Hf2Ga3 (P4/m) by r²SCAN => average volume per atom 18 Å^3/atom [experimental value: Hf2Ga3 (Fdd2): volume = 17.53 Å³/atom (diffraction)]
tetragonal La2YPt4Ga3 (P-4m2, No. 115) by r²SCAN => average volume per atom 21 Å^3/atom